DFT-r2SCAN gives LiPHF5 [P-1] a cell volume per atom of 11 A^3/atom.
r2SCAN+rVV10, for the best-conducting or the mean polarisation predicts that TlTaSe2 [P-6m2] has an energy of the first plasmon for the polarisation of highest conductivity or averaged over polarisations of 1.47 eV.
DFT-r2SCAN predicts that Ca7Mg5Te4O24 [P2] has a ΔEf of -2.5 eV/atom.
DFT-r2SCAN gives Zr2MoO4(PO4)2 [Pbcn] a cell volume per atom of 16 A^3/atom.
DFT-r2SCAN predicts that NdAlSi [I41md] (remark: 4f moments left out) has a magnetic moment of 0.0 μB/atom. As measured, it has a saturation moment per atom of 0.9667 μB (noncentrosymmetric tetragonal I4_1md, single crystal, in a saturating field, 2 K, magnetometry).
DFT-r2SCAN predicts that Pt2NbAl [P63/mmc] has a ρ of 13.00 g/cc, an energy relative to the most stable decomposition products of 52 meV per atom, a crystal binding energy relative to isolated atoms of 6.20 eV/atom and a N(EF) of 0.53 per eV per atom.
DFT-HSE06 gives Y(OH)2Br [P21/m] a calculated minimum direct energy gap of 5.15 eV.
r2SCAN+rVV10 gives NaTlCl3 [R3] a static dielectric constant of 9.